crystal	space group	case	method	remark	result	experiment
AsCoNi	Pnma	neutral Ni-on-As antisite defect (Ni_As), 24-atom cell, from the pure elements	DFT (r2SCAN)	doubtful: it includes the strain energy of another functional's geometry	energy of formation 2.2 eV	-
BaCoNd₂O₅	Immm	-	rigid-ion Morse (force field)	-	volume per atom 15 A^3/atom	volume = 14.87 Å³/atom (diffraction)